Relaxed structures from a DFT study of Ge on S's site in PbS (Fm-3m)

They can include metastable forms and reference structures, such as a clean host or a free molecule. Learned potentials proposed many of the starting structures, and made any amorphous part.

A periodic cell (GePb27S26, charge -2), relaxed in r2SCAN+rVV10:
54
Lattice="8.9129 0 -8.9129 0 8.9129 -8.9129 8.9129 8.9129 0" pbc="T T T"
Pb 8.936 8.929 -17.807
Pb 11.9 11.885 -17.716
Pb 11.886 9.014 -14.856
Ge 11.888 11.882 -14.855
Pb 14.744 11.88 -14.875
Pb 11.879 14.752 -14.861
S 14.892 14.877 -14.876
S 8.886 8.893 -14.832
Pb 9.027 11.886 -14.842
Pb 11.866 11.881 -11.996
S 8.886 5.96 -11.853
S 5.934 8.896 -11.896
Pb 8.918 8.928 -11.892
Pb 14.833 8.923 -11.908
S 14.87 11.88 -11.872
Pb 8.915 14.84 -11.895
Pb 14.83 14.838 -11.912
S 11.866 14.878 -11.852
S 11.87 8.89 -11.848
S 8.875 11.891 -11.841
S 5.989 11.885 -8.955
S 8.906 2.975 -8.922
Pb 2.978 5.919 -8.891
Pb 8.934 5.933 -8.897
S 5.976 5.955 -8.943
S 11.909 5.966 -8.946
S 2.997 8.891 -8.943
Pb 5.939 8.928 -8.909
S 8.933 8.904 -8.896
Pb 11.894 8.939 -8.886
S 14.89 8.902 -8.94
Pb 8.952 11.888 -8.877
S 11.901 11.885 -8.872
Pb 14.849 11.883 -8.91
Pb 5.934 14.839 -8.912
S 8.931 14.871 -8.898
S 5.906 2.969 -5.952
Pb 5.91 5.913 -5.955
S 5.981 8.888 -5.96
Pb 14.828 8.934 -5.952
Pb 2.973 2.971 -5.944
Pb 0.026 5.918 -5.939
S 2.976 5.891 -5.942
S 8.884 5.968 -5.92
Pb 8.944 8.94 -5.936
S 11.89 8.963 -5.939
S 8.958 11.887 -5.929
S 2.965 2.971 -3.01
Pb 5.902 2.967 -3.013
Pb 2.96 5.914 -3.005
S 5.931 5.952 -2.986
Pb 11.876 8.934 -3
Pb 8.919 11.883 -2.98
S 8.889 8.907 -2.939

A periodic cell (GePb27S26), relaxed in r2SCAN+rVV10:
54
Lattice="8.9129 0 -8.9129 0 8.9129 -8.9129 8.9129 8.9129 0" pbc="T T T"
S 8.887 8.919 -14.862
Pb 11.891 8.933 -14.854
Ge 11.886 11.885 -14.855
Pb 11.877 14.832 -14.862
Pb 14.833 17.798 -14.852
Pb 8.947 11.892 -14.792
S 14.892 14.851 -14.85
Pb 8.895 2.971 -11.866
S 8.922 5.943 -11.889
S 5.956 8.922 -11.873
Pb 8.916 8.876 -11.901
S 11.894 8.936 -11.863
Pb 14.853 8.925 -11.887
S 8.966 11.887 -11.928
Pb 11.825 11.877 -11.922
Pb 14.854 14.847 -11.89
S 11.893 14.856 -11.854
Pb 11.888 17.803 -11.909
S 14.917 11.885 -11.827
S 8.857 2.973 -8.969
Pb 8.916 0.01 -8.916
S 5.942 5.937 -8.908
Pb 8.917 5.933 -8.915
S 11.881 5.92 -8.935
Pb 2.967 5.965 -8.895
Pb 14.849 5.978 -8.901
S 2.966 8.914 -8.941
Pb 5.926 8.874 -8.914
S 8.907 8.918 -8.92
Pb 11.872 8.891 -8.897
S 14.854 8.916 -8.907
Pb 3.032 11.891 -8.88
S 5.898 11.884 -8.868
Pb 8.915 11.883 -8.916
S 11.832 11.874 -8.875
Pb 14.875 11.882 -8.935
S 8.906 14.847 -8.921
Pb 8.934 8.887 -5.957
Pb 5.911 11.873 -6.006
S 8.949 11.879 -5.994
S 5.914 2.981 -5.891
S 2.984 5.853 -5.936
S 8.895 5.918 -5.946
Pb 0.023 5.97 -5.949
Pb 5.919 5.962 -5.931
S 5.969 8.938 -5.936
S 11.882 8.999 -5.947
Pb 11.887 11.879 -5.947
S 3.032 2.983 -3.009
Pb 5.943 2.974 -2.97
S 5.956 5.937 -2.961
Pb 2.985 5.964 -2.995
Pb 8.929 5.981 -2.975
S 8.922 8.922 -2.974

A periodic cell (GePb27S26, charge +2), relaxed in r2SCAN+rVV10 with forces of up to 0.21 eV/Å left:
54
Lattice="8.9129 0 -8.9129 0 8.9129 -8.9129 8.9129 8.9129 0" pbc="T T T"
Pb 8.958 6.019 -14.852
S 8.919 8.926 -14.877
Pb 11.955 9.021 -14.861
Ge 12.394 12.536 -14.882
S 14.14 14.092 -14.86
Pb 14.879 17.761 -14.835
Pb 8.914 2.974 -11.872
S 8.906 5.943 -11.903
Pb 2.982 8.94 -11.862
S 5.952 8.875 -11.874
Pb 8.921 8.893 -11.888
S 11.908 9.032 -11.886
S 8.99 11.895 -11.899
Pb 11.87 11.921 -11.853
Pb 14.821 14.784 -11.861
S 11.852 14.951 -11.854
Pb 11.866 6.045 -11.813
Pb 6.022 11.822 -11.816
S 14.909 11.811 -11.831
Pb 8.886 14.873 -11.818
S 11.938 11.989 -9.091
S 8.98 2.963 -8.963
S 5.91 5.865 -8.99
Pb 8.898 5.938 -8.951
Pb 5.979 8.84 -8.955
Pb 8.902 11.877 -8.951
Pb 2.942 6.026 -8.944
S 11.857 6.029 -8.93
S 8.906 8.902 -8.918
Pb 11.896 8.936 -8.934
S 14.842 8.86 -8.902
S 2.968 9.023 -8.944
S 5.97 11.797 -8.932
Pb 14.912 11.816 -8.942
Pb 5.903 14.78 -8.899
S 8.905 14.84 -8.94
Pb 8.898 2.956 -5.968
S 8.651 5.899 -5.96
Pb 8.954 8.94 -5.953
S 11.926 9.289 -5.964
S 9.158 11.91 -5.997
S 6.155 2.679 -5.925
Pb 2.993 3.074 -5.916
Pb 5.885 5.848 -5.936
S 2.76 6.236 -5.934
Pb 11.486 6.281 -5.887
S 5.908 8.597 -5.934
Pb 6.203 11.477 -5.87
S 8.932 8.93 -3.012
S 3.032 3.071 -2.856
S 5.904 5.865 -2.877
Pb 5.97 8.838 -2.899
Pb 3.023 2.97 -0.059
Pb 8.912 8.907 -0.005

A periodic cell (GePb27S26, charge +2, atomic moments summing to 1.1 μB), relaxed in r2SCAN+rVV10:
54
Lattice="8.9129 0 -8.9129 0 8.9129 -8.9129 8.9129 8.9129 0" pbc="T T T"
S 8.905 8.924 -14.866
Pb 8.889 11.843 -14.854
Ge 12.535 12.534 -14.898
S 14.262 14.207 -14.871
Pb 8.932 6.003 -14.848
Pb 5.985 8.859 -14.841
S 8.919 5.95 -11.898
S 5.953 8.885 -11.898
Pb 8.922 8.902 -11.864
S 11.907 8.985 -11.913
S 14.927 11.819 -11.881
S 8.97 11.896 -11.909
Pb 11.926 11.931 -11.862
Pb 14.827 14.802 -11.875
S 11.861 14.948 -11.897
Pb 8.957 2.981 -11.818
Pb 11.88 6.006 -11.826
Pb 2.986 8.958 -11.815
Pb 5.994 11.844 -11.796
Pb 8.891 14.863 -11.81
S 5.896 5.89 -8.974
Pb 8.861 5.946 -8.96
Pb 5.947 8.855 -8.956
Pb 11.886 8.969 -8.97
Pb 14.874 11.838 -8.959
Pb 8.926 11.886 -8.983
S 11.885 11.953 -8.954
Pb 11.855 14.907 -8.962
S 8.912 2.968 -8.919
S 11.839 6.025 -8.932
S 8.886 8.905 -8.913
S 14.821 8.875 -8.902
Pb 17.82 8.912 -8.915
S 2.947 8.973 -8.911
S 5.949 11.822 -8.917
Pb 5.895 14.774 -8.894
S 8.883 14.847 -8.916
S 2.764 6.173 -5.952
S 11.878 9.121 -5.958
S 9.086 11.904 -5.964
S 6.13 2.728 -5.946
Pb 3.003 3.032 -5.918
Pb 5.919 5.872 -5.93
S 8.713 5.937 -5.948
Pb 11.552 6.325 -5.93
S 5.9 8.649 -5.942
Pb 2.995 8.931 -5.935
Pb 8.909 8.904 -5.942
Pb 6.3 11.503 -5.867
S 3.029 3.045 -2.974
S 8.928 8.927 -2.997
S 5.926 5.885 -2.94
Pb 5.967 8.833 -2.887
Pb 2.992 3.018 -0.04

A periodic cell (GePb27S26, charge -1, atomic moments summing to 0.6 μB), relaxed in r2SCAN+rVV10 with forces of up to 0.15 eV/Å left:
54
Lattice="8.9129 0 -8.9129 0 8.9129 -8.9129 8.9129 8.9129 0" pbc="T T T"
Pb 11.918 11.883 -17.763
Pb 11.888 8.998 -14.871
Ge 11.894 11.884 -14.855
Pb 14.764 11.871 -14.915
Pb 11.877 14.768 -14.869
S 14.899 14.865 -14.864
S 8.897 8.909 -14.846
Pb 8.999 11.891 -14.834
Pb 11.838 11.88 -11.979
S 8.914 5.955 -11.877
S 5.953 8.905 -11.888
Pb 8.915 8.9 -11.909
S 11.887 8.912 -11.859
Pb 14.839 8.929 -11.911
S 8.94 11.892 -11.898
S 14.911 11.883 -11.851
Pb 17.81 11.885 -11.889
Pb 14.835 14.835 -11.908
S 11.886 14.875 -11.855
S 8.889 2.973 -8.949
S 5.959 5.949 -8.926
Pb 8.913 5.931 -8.918
S 11.904 5.949 -8.939
Pb 14.851 5.95 -8.916
S 2.991 8.898 -8.942
Pb 5.929 8.896 -8.922
S 8.925 8.911 -8.912
Pb 11.875 8.927 -8.907
S 14.876 8.909 -8.924
S 5.947 11.884 -8.902
Pb 8.932 11.883 -8.913
S 11.871 11.884 -8.885
Pb 14.853 11.886 -8.943
Pb 11.881 14.848 -8.912
S 8.927 14.861 -8.914
Pb 5.917 5.937 -5.959
S 5.981 8.912 -5.95
Pb 8.932 8.913 -5.967
Pb 14.832 8.912 -5.957
S 8.948 11.883 -5.963
Pb 11.884 11.883 -5.963
Pb 8.931 14.853 -5.961
S 5.935 2.977 -5.916
S 2.989 5.884 -5.943
S 8.902 5.947 -5.934
S 11.894 8.976 -5.941
S 3.005 2.978 -3.001
Pb 5.916 2.967 -3.004
Pb 2.97 5.934 -3.014
S 5.953 5.949 -2.974
Pb 8.925 5.949 -2.993
S 8.918 8.918 -2.964
Pb 11.886 8.911 -3.005
Pb 0.01 0.013 -0.002

A periodic cell (GePb27S26, charge +1, atomic moments summing to 0.6 μB), relaxed in r2SCAN+rVV10 with forces of up to 0.19 eV/Å left:
54
Lattice="8.9129 0 -8.9129 0 8.9129 -8.9129 8.9129 8.9129 0" pbc="T T T"
Pb 8.925 8.916 -17.813
Pb 14.785 14.757 -17.77
S 8.907 8.915 -14.869
Pb 11.972 9.049 -14.853
Pb 8.928 11.879 -14.864
Ge 12.357 12.472 -14.878
S 14.165 14.118 -14.875
Pb 8.958 6.026 -14.85
Pb 14.888 17.766 -14.837
S 8.914 5.953 -11.889
S 5.956 8.878 -11.891
Pb 8.943 8.906 -11.88
S 11.905 9.003 -11.894
S 14.915 11.817 -11.856
S 8.971 11.899 -11.896
Pb 11.915 11.945 -11.883
Pb 14.816 14.785 -11.905
S 11.863 14.947 -11.858
Pb 11.872 6.015 -11.835
Pb 5.983 11.83 -11.829
Pb 8.882 14.863 -11.811
S 5.917 5.876 -9.006
Pb 8.882 5.937 -8.954
S 11.86 6.021 -8.952
Pb 5.966 8.839 -8.959
Pb 14.883 11.823 -8.95
S 11.915 11.963 -8.965
S 8.946 2.967 -8.936
Pb 2.945 6.002 -8.936
S 8.902 8.905 -8.916
S 14.841 8.861 -8.914
S 2.967 8.986 -8.933
Pb 11.906 8.969 -8.926
S 5.975 11.808 -8.941
Pb 3.017 11.915 -8.917
Pb 8.935 11.887 -8.947
S 8.897 14.846 -8.923
S 5.893 8.598 -5.952
S 11.922 9.267 -5.962
S 9.139 11.901 -5.97
S 6.179 2.677 -5.945
Pb 3.006 3.089 -5.92
Pb 5.871 5.838 -5.93
S 8.639 5.885 -5.945
S 2.749 6.243 -5.946
Pb 11.503 6.23 -5.908
Pb 8.992 8.959 -5.941
Pb 6.17 11.496 -5.887
S 8.927 8.934 -3.006
Pb 2.996 0.059 -2.945
Pb 0.038 2.985 -2.948
S 3.025 3.057 -2.938
S 5.923 5.877 -2.921
Pb 5.96 8.833 -2.896

A periodic cell (GePb64S63), relaxed in r2SCAN+rVV10:
128
Lattice="-11.8838 0 11.8838 0 11.8838 11.8838 -11.8838 11.8838 0" pbc="T T T"
Pb -5.937 5.93 0.005
Pb -8.909 8.907 0.016
Pb -5.931 2.972 2.964
S -2.958 2.972 2.968
S -5.95 5.925 2.973
S -8.909 8.823 2.976
Pb -11.868 8.907 2.976
Pb -5.958 8.918 2.971
Pb -14.852 11.88 2.976
S -11.895 11.892 2.984
Pb -11.847 14.831 3.074
Pb -11.88 5.93 5.949
S -8.913 5.926 5.935
S -2.977 5.937 5.946
Pb -5.95 5.96 5.935
S -11.879 8.909 5.941
Pb -8.914 8.917 5.928
S -5.937 8.919 5.947
S -14.859 11.887 5.947
S -11.87 14.855 5.928
Pb -9.011 14.877 5.906
Pb -8.921 2.972 5.955
S -5.924 2.97 5.96
Pb -2.989 2.969 5.954
Pb -11.879 11.844 5.96
S -8.926 11.874 5.97
Pb -11.876 2.972 8.944
S -8.918 2.972 8.915
Pb -5.933 2.969 8.894
Pb -14.851 5.936 8.918
S -11.885 5.941 8.922
Pb -8.913 5.941 8.924
S -5.939 5.936 8.909
Pb -2.97 5.954 8.915
S -14.852 8.913 8.917
Pb -11.876 8.903 8.925
S -8.911 8.913 8.916
Pb -5.948 8.923 8.905
S -2.97 8.912 8.915
Pb -20.793 11.882 8.917
S -17.822 11.887 8.91
Pb -14.853 11.871 8.916
S -11.883 11.889 8.922
Pb -8.91 11.885 8.906
S -5.938 11.884 8.909
S -14.853 14.855 8.916
Pb -11.89 14.856 8.935
S -8.905 14.854 8.915
S -11.884 17.822 8.921
Pb -8.914 17.827 8.914
Pb -11.882 0.029 11.886
Pb -14.824 2.972 11.891
S -11.911 2.969 11.859
S -14.847 5.941 11.885
Pb -11.864 5.912 11.905
S -8.897 5.952 11.861
Pb -5.945 5.982 11.87
S -17.828 8.909 11.889
Pb -14.844 8.903 11.893
S -11.886 8.907 11.884
Pb -8.91 8.908 11.902
S -5.944 8.916 11.89
Pb -17.81 11.843 11.89
S -20.785 11.888 11.875
S -14.847 11.889 11.886
Pb -11.874 11.866 11.895
S -8.91 11.899 11.896
Pb -5.944 11.896 11.882
S -2.968 11.886 11.888
Pb -20.696 14.832 11.923
S -17.837 14.855 11.902
Pb -14.834 14.856 11.877
S -11.9 14.856 11.87
Pb -8.903 14.854 11.874
S -5.982 14.855 11.93
S -14.847 17.823 11.886
Pb -11.883 17.845 11.885
S -8.909 17.824 11.878
Pb -14.848 20.805 11.89
S -11.885 20.805 11.885
Pb -20.824 11.937 14.83
S -17.798 11.875 14.843
Pb -17.861 14.878 14.756
S -17.812 17.818 14.847
Pb -14.844 5.943 14.856
S -11.909 5.95 14.872
S -14.854 8.913 14.858
Pb -11.866 8.907 14.86
Pb -5.956 8.919 14.854
S -8.914 9.003 14.855
Pb -14.863 11.883 14.859
S -11.873 11.9 14.858
Pb -8.91 11.893 14.858
S -5.932 11.886 14.855
Ge -20.796 14.855 14.856
S -14.866 14.853 14.864
Pb -11.893 14.854 14.865
S -8.912 14.855 14.857
Pb -20.767 17.773 14.885
Pb -14.855 17.829 14.855
S -11.891 17.824 14.86
Pb -8.913 17.817 14.856
S -14.853 20.797 14.858
Pb -11.897 5.982 17.825
Pb -14.864 8.923 17.822
S -11.879 8.917 17.826
Pb -8.915 8.919 17.814
Pb -17.844 11.914 17.809
S -14.859 11.884 17.832
Pb -11.886 11.895 17.825
S -8.914 11.885 17.837
Pb -14.883 14.853 17.824
S -11.842 14.855 17.785
S -20.805 17.821 17.84
Pb -17.825 17.796 17.829
S -14.855 17.824 17.828
S -17.822 20.788 17.83
Pb -14.86 20.789 17.825
Pb -17.824 23.748 17.83
S -17.796 14.856 17.856
Pb -14.855 11.889 20.798
S -11.881 11.886 20.801
Pb -17.831 14.853 20.77
S -14.853 14.854 20.8
S -17.825 17.824 20.798
Pb -23.762 20.805 20.805
S -20.795 20.797 20.8
Pb -17.829 20.789 20.793

A periodic cell (GePb64S63, charge +2), relaxed in r2SCAN+rVV10:
128
Lattice="-11.8838 0 11.8838 0 11.8838 11.8838 -11.8838 11.8838 0" pbc="T T T"
Pb -11.882 11.898 0.017
Pb -5.892 2.984 2.976
S -2.783 2.987 2.972
S -6.064 5.844 2.989
Pb -3.046 5.95 2.982
Pb -8.908 5.975 2.98
Pb -5.928 8.861 2.984
Pb -11.902 8.972 2.978
S -8.902 9.094 2.975
Pb -14.805 11.872 2.978
S -11.899 11.887 2.974
Pb -8.87 3.004 5.942
S -5.893 2.956 5.929
S -3.032 5.94 5.947
S -8.94 5.983 5.925
S -11.88 8.933 5.949
S -14.847 11.888 5.947
Pb -11.881 11.891 5.939
S -8.905 11.951 5.946
Pb -5.949 5.944 5.996
Pb -11.895 5.966 5.971
Pb -0.059 5.976 6.003
Pb -8.916 8.925 5.962
S -5.942 8.878 5.955
Pb -2.971 8.918 5.969
Pb -17.803 11.87 5.965
Pb -5.923 11.85 5.99
Pb -14.843 14.854 5.953
S -11.813 14.877 5.961
Pb -8.94 14.873 5.972
S -8.869 14.887 8.701
Pb -11.882 2.984 8.929
S -11.913 5.957 8.917
Pb -17.814 8.914 8.909
S -14.854 8.915 8.913
Pb -11.892 8.938 8.915
Pb -5.933 8.918 8.939
S -2.97 8.914 8.924
S -8.913 8.951 8.916
Pb -20.789 11.879 8.921
S -17.819 11.871 8.923
Pb -14.833 11.873 8.913
S -11.878 11.9 8.915
Pb -8.906 11.886 8.909
S -5.934 11.868 8.92
Pb -2.951 11.877 8.925
Pb -17.763 14.836 8.947
S -14.817 14.857 8.916
Pb -11.887 14.867 8.907
Pb -14.859 17.838 8.946
S -11.913 17.841 8.918
S -5.979 5.921 9.019
Pb -8.938 5.996 8.954
S -8.886 3.003 9.082
Pb -8.878 2.96 11.831
Pb -14.84 2.971 11.877
S -11.812 2.993 11.893
S -14.91 5.941 11.867
Pb -5.996 5.901 11.888
Pb -11.931 5.965 11.854
S -8.974 6.015 11.857
Pb -20.799 8.922 11.879
S -17.828 8.875 11.886
Pb -14.851 8.911 11.872
S -11.882 8.936 11.891
S -5.95 8.905 11.894
Pb -8.914 8.958 11.881
Pb -17.799 11.835 11.856
S -14.846 11.887 11.891
Pb -11.872 11.903 11.866
Pb -5.926 11.878 11.878
S -2.963 11.89 11.883
S -20.784 11.957 11.882
S -8.904 11.976 11.883
S -17.761 14.811 11.853
S -5.9 14.845 11.898
Pb -14.797 14.854 11.87
S -11.8 14.878 11.888
Pb -8.886 14.885 11.918
S -14.881 17.818 11.884
Pb -5.955 17.819 11.874
Pb -11.905 17.852 11.884
S -8.943 17.877 11.899
Pb -14.862 20.792 11.907
S -11.882 20.818 11.886
S -8.74 15.009 14.848
Pb -11.873 3.065 14.851
S -12.137 5.934 14.858
Pb -9.322 6.267 14.889
S -14.835 8.926 14.859
Pb -11.94 9.005 14.86
Pb -5.961 8.97 14.864
S -8.889 9.181 14.855
S -17.852 11.667 14.864
S -5.948 11.72 14.862
Pb -14.77 11.834 14.864
Pb -20.733 11.873 14.861
S -11.906 11.877 14.857
Pb -8.901 11.945 14.861
Pb -17.479 14.474 14.861
S -14.551 14.87 14.861
Pb -11.806 14.878 14.867
Ge -20.165 15.454 14.852
S -18.528 17.157 14.864
Pb -14.827 17.792 14.865
S -12.072 17.83 14.862
S -14.837 20.808 14.859
S -11.88 8.937 17.825
S -14.846 11.884 17.827
S -8.902 11.97 17.833
Pb -14.801 14.856 17.847
S -14.885 17.816 17.818
S -17.833 20.782 17.829
Pb -14.86 20.789 17.818
Pb -8.915 8.965 17.851
Pb -11.872 11.907 17.857
S -17.744 14.809 17.854
S -11.783 14.877 17.851
Pb -17.876 17.777 17.858
S -20.872 17.895 17.866
S -17.856 17.806 20.719
Pb -11.894 8.941 20.811
S -11.877 11.9 20.801
Pb -17.776 14.836 20.77
S -14.817 14.856 20.801
Pb -14.858 17.833 20.788
Pb -20.822 17.876 20.781
S -20.795 20.831 20.798

A periodic cell (GePb64S63, charge -2), relaxed in r2SCAN+rVV10:
128
Lattice="-11.8838 0 11.8838 0 11.8838 11.8838 -11.8838 11.8838 0" pbc="T T T"
Pb -2.962 2.972 0.024
Pb -8.909 8.918 0.024
Pb -2.965 0.024 2.972
S -3.056 2.972 2.972
S -5.933 5.949 2.969
Pb -2.965 5.92 2.972
S -8.911 8.826 2.972
Pb -11.859 8.918 2.974
Pb -5.963 8.918 2.97
S -11.904 11.864 2.975
S -5.936 2.972 5.947
Pb -2.967 2.972 5.919
S -8.914 5.949 5.95
Pb -5.95 5.935 5.933
S -2.972 5.947 5.947
S -11.887 8.914 5.948
Pb -8.913 8.919 5.92
S -5.939 8.914 5.944
S -14.856 11.881 5.947
Pb -11.875 11.895 5.935
S -8.915 11.864 5.965
S -11.904 14.856 5.965
S -8.911 2.972 8.826
Pb -8.911 0.024 8.918
Pb -11.859 2.972 8.921
Pb -5.964 2.972 8.916
S -11.885 5.946 8.917
Pb -8.911 5.92 8.918
S -5.936 5.947 8.911
S -14.853 8.914 8.914
Pb -11.873 8.913 8.916
S -8.91 8.914 8.914
Pb -5.949 8.914 8.912
S -2.969 8.914 8.914
S -17.82 11.881 8.911
Pb -14.853 11.893 8.914
S -11.885 11.881 8.917
Pb -8.911 11.908 8.909
S -5.936 11.882 8.911
S -14.853 14.856 8.914
Pb -11.859 14.856 8.911
Pb -5.963 14.856 8.906
Pb -14.853 17.818 8.914
S -11.885 17.831 8.917
Pb -8.911 17.803 8.909
S -8.911 14.856 9.001
S -11.902 2.972 11.865
S -14.85 5.946 11.881
Pb -11.87 5.932 11.897
S -8.908 5.963 11.863
S -17.819 8.914 11.88
Pb -14.851 8.913 11.893
S -11.882 8.914 11.884
Pb -8.909 8.909 11.908
S -5.935 8.913 11.88
Pb -23.754 11.894 11.896
S -20.792 11.864 11.862
Pb -17.832 11.895 11.892
S -14.85 11.881 11.881
Pb -11.873 11.892 11.895
S -8.908 11.878 11.878
Pb -5.946 11.892 11.89
S -2.966 11.881 11.881
S -17.802 14.856 11.862
Pb -14.855 14.855 11.908
S -11.886 14.856 11.881
Pb -8.909 14.855 11.896
S -5.933 14.856 11.878
Pb -17.831 17.816 11.892
S -14.849 17.83 11.881
Pb -11.872 17.818 11.894
S -8.908 17.832 11.878
Pb -5.946 17.819 11.891
Pb -14.851 20.798 11.893
S -11.883 20.797 11.884
Pb -20.793 14.856 11.991
S -11.904 5.964 14.859
S -14.853 8.914 14.856
Pb -11.859 8.909 14.858
Pb -5.963 8.909 14.854
S -8.911 9.002 14.856
S -17.802 11.863 14.852
Pb -14.858 11.908 14.855
S -11.888 11.879 14.859
Pb -8.911 11.896 14.855
S -5.933 11.878 14.853
Pb -20.796 11.99 14.856
Pb -23.66 14.855 14.858
Ge -20.795 14.855 14.855
Pb -17.931 14.856 14.853
S -14.766 14.855 14.856
Pb -11.871 14.856 14.858
S -8.911 14.856 14.856
Pb -5.951 14.855 14.853
Pb -20.795 17.721 14.855
S -17.802 17.847 14.852
Pb -14.858 17.803 14.855
S -11.889 17.833 14.859
Pb -8.911 17.815 14.856
S -14.853 20.798 14.856
Pb -20.797 14.855 17.719
Pb -14.855 8.914 17.818
S -11.887 8.914 17.832
Pb -8.913 8.909 17.803
Pb -17.836 11.895 17.814
S -14.856 11.882 17.831
Pb -11.877 11.892 17.821
S -8.914 11.879 17.833
Pb -5.95 11.893 17.817
S -17.804 14.856 17.846
Pb -14.86 14.856 17.803
S -11.889 14.856 17.834
Pb -8.914 14.856 17.815
Pb -23.758 17.817 17.819
S -20.798 17.848 17.849
Pb -17.837 17.817 17.815
S -14.856 17.83 17.831
Pb -11.876 17.819 17.821
S -17.823 20.798 17.827
Pb -14.855 20.797 17.818
Pb -14.853 11.893 20.797
S -11.885 11.881 20.801
S -14.853 14.856 20.798
S -17.82 17.83 20.795
Pb -14.853 17.818 20.798
Pb -23.757 20.798 20.8
S -20.794 20.798 20.798
Pb -17.833 20.797 20.795

A periodic cell (GePb64S63, charge -1, atomic moments summing to 0.6 μB), relaxed in r2SCAN+rVV10:
128
Lattice="-11.8838 0 11.8838 0 11.8838 11.8838 -11.8838 11.8838 0" pbc="T T T"
Pb -5.937 5.934 0.009
Pb -8.905 8.913 0.022
Pb -5.941 2.973 2.969
S -3.002 2.974 2.976
Pb -8.906 5.941 2.977
S -5.931 5.942 2.975
Pb -2.959 5.937 2.976
S -8.905 8.826 2.976
Pb -11.86 8.914 2.977
Pb -5.954 8.919 2.975
Pb -14.849 11.892 2.976
S -11.895 11.88 2.98
Pb -11.824 14.844 3.035
Pb -8.914 2.974 5.942
Pb -2.978 2.973 5.94
Pb -11.874 5.935 5.946
Pb -5.943 5.951 5.939
Pb -14.852 8.91 5.942
S -11.877 8.914 5.949
Pb -8.907 8.919 5.929
S -5.932 8.918 5.95
Pb -17.824 11.88 5.943
Pb -11.873 11.869 5.948
S -11.874 14.857 5.943
S -5.914 2.973 5.967
S -8.907 5.944 5.952
S -2.966 5.946 5.951
S -14.849 11.885 5.951
S -8.911 11.874 5.968
Pb -8.906 0.009 8.917
Pb -11.864 2.974 8.935
S -8.906 2.973 8.874
Pb -5.943 2.973 8.903
Pb -14.846 5.938 8.919
S -11.879 5.946 8.922
Pb -8.906 5.936 8.923
S -5.931 5.946 8.916
Pb -17.825 8.91 8.914
S -14.847 8.914 8.919
Pb -11.87 8.909 8.923
S -8.905 8.915 8.919
Pb -5.942 8.922 8.912
S -2.963 8.917 8.919
S -17.815 11.884 8.916
Pb -14.848 11.883 8.918
S -11.879 11.885 8.921
Pb -8.906 11.894 8.911
S -5.931 11.885 8.915
S -14.847 14.857 8.919
Pb -11.869 14.857 8.93
Pb -14.848 17.831 8.918
S -11.879 17.83 8.921
Pb -8.906 17.82 8.917
S -8.904 14.857 8.961
Pb -11.872 0.021 11.893
Pb -14.831 2.974 11.9
S -11.898 2.972 11.868
S -14.844 5.946 11.887
Pb -11.864 5.922 11.903
S -8.9 5.955 11.867
Pb -5.941 5.96 11.886
S -17.817 8.913 11.889
Pb -14.843 8.908 11.896
S -11.878 8.912 11.888
Pb -8.906 8.91 11.907
S -5.934 8.916 11.889
S -20.786 11.878 11.871
Pb -17.819 11.868 11.894
S -14.845 11.884 11.887
Pb -11.87 11.88 11.896
S -8.904 11.886 11.885
Pb -5.94 11.895 11.888
S -2.961 11.885 11.888
Pb -20.731 14.845 11.944
S -17.821 14.856 11.894
Pb -14.836 14.857 11.895
S -11.896 14.857 11.87
Pb -8.9 14.855 11.892
S -5.944 14.856 11.9
S -14.845 17.83 11.887
Pb -11.873 17.833 11.893
S -8.904 17.831 11.88
Pb -14.845 20.803 11.895
S -11.878 20.801 11.888
Pb -20.805 11.953 14.847
Pb -17.877 14.869 14.799
S -11.899 5.955 14.866
S -14.847 8.915 14.861
Pb -11.859 8.91 14.861
Pb -5.953 8.915 14.858
S -8.906 9.003 14.861
S -17.797 11.875 14.855
Pb -14.855 11.893 14.86
S -11.881 11.887 14.862
Pb -8.907 11.888 14.858
S -5.925 11.881 14.858
Ge -20.792 14.856 14.859
S -14.811 14.856 14.861
Pb -11.873 14.856 14.866
S -8.906 14.857 14.86
Pb -20.778 17.759 14.87
S -17.802 17.833 14.856
Pb -14.85 17.821 14.86
S -11.887 17.832 14.862
S -14.847 20.799 14.861
Pb -11.879 5.961 17.825
Pb -14.854 8.922 17.824
S -11.877 8.917 17.833
Pb -8.908 8.915 17.813
Pb -17.833 11.907 17.816
S -14.851 11.885 17.835
Pb -11.877 11.895 17.826
S -8.908 11.882 17.84
Pb -20.851 14.867 17.772
Pb -14.866 14.857 17.819
S -11.867 14.857 17.821
S -20.794 17.835 17.849
Pb -17.826 17.808 17.826
S -14.85 17.83 17.834
S -17.816 20.797 17.833
S -17.797 14.858 17.852
Pb -14.85 11.892 20.8
S -11.879 11.885 20.804
Pb -17.832 14.857 20.783
S -14.847 14.857 20.803
S -17.815 17.829 20.8
Pb -23.755 20.804 20.805
S -20.789 20.799 20.802
